Measurements on FeAl (Pm-3m) find an ordered moment of 0 μB (for Fe). At the DFT-PBE level, FeAl (space group Pm-3m) shows a DOS near EF (about ±0.2 eV) of 1.111 states/eV per atom, an average electron speed at the Fermi level of 3.084 10⁵ m/s, a spin polarisation in the vicinity of the Fermi level of -75.17 % and a maximum site-projected spin moment of 0.749 μB.
At the DFT-r2SCAN level, Pt4Ge3Si3 (space group P-6m2) (+3% uniaxial strain along [11-20], other dimensions held) shows a DOS near EF (about ±0.2 eV) of 0.327 states/eV per atom, an E_strained − E_unstrained of 9.127 meV/atom and a uniaxial stress (tension positive) of 5.754 GPa.
At the DFT-r2SCAN level, an isolated sheet of TaSnSe₄ (ε_biax = +4.8% in plane) shows a DOS near EF (about ±0.2 eV) of 0.342 states/eV per atom, an E_strained − E_unstrained of 42.53 meV/atom and an average in-plane stress σ2D (+ tensile, − compressive) of 3.079 N/m.
At the optB88-vdW level, RuOs (space group Cmmm, #65) shows a DOS near EF (about ±0.2 eV) of 1.523 states/eV per atom, an average electron speed at the Fermi level of 4.543 10⁵ m/s, a spin polarisation in the vicinity of the Fermi level of 9.26 % and a maximum site-projected spin moment of 0.552 μB.
At the LAK level, Ag3In3Pb2 (space group Pmm2) (at 4 GPa) shows a DOS near EF (about ±0.2 eV) of 0.341 states/eV per atom.
According to DFT-PBEsol, NaGaZr2O6 (space group P4/mmm) (on the lattice of NaInZr2O6) has a DOS near EF (about ±0.2 eV) of 0.490 states/eV per atom.
At the DFT-PBEsol level, B2 HfCo (remark: not the ground state) shows a DOS near EF (about ±0.2 eV) of 1.073 states/eV per atom, an average electron speed at the Fermi level of 3.897 10⁵ m/s, a spin polarisation in the vicinity of the Fermi level of -13.53 %, a second-order elastic constant C11 of 220.2 GPa and a second-order elastic constant C44 of 53.28 GPa.
According to DFT-r2SCAN, TaNbC₂ (space group C2/m, #12) ([001] axis strained uniaxially by +0.8%) has a DOS near EF (about ±0.2 eV) of 0.338 states/eV per atom, an E_strained − E_unstrained of 1.043 meV/atom and a uniaxial stress (tension positive) of 3.796 GPa.
At the DFT (LDA) level, rocksalt GeC (space group Fm3̄m, #225) (ε_biax = +3% in the (001) plane) shows a DOS near EF (about ±0.2 eV) of 0.446 states/eV per atom, an average electron speed at the Fermi level of 6.791 10⁵ m/s, an E_strained − E_unstrained of 18.52 meV/atom and an average in-plane normal stress (+ tensile, − compressive) of 9.221 GPa.
According to TPSS, NbMo (space group Cmmm) (+1.5% biaxial strain in the (100) plane) has a DOS near EF (about ±0.2 eV) of 0.680 states/eV per atom and an average electron speed at the Fermi level of 7.095 10⁵ m/s.
According to DFT-PBEsol, CsCl-type SiRu (ε_biax = +0.8% in the (001) plane) (remark: doubtful) has a DOS near EF (about ±0.2 eV) of 0.119 states/eV per atom.
According to DFT-PBE, TaNbVN₃ (space group P6̄, #174) (ε_biax = +1% in the (112̄0) plane) (remark: doubtful) has a DOS near EF (about ±0.2 eV) of 0.191 states/eV per atom.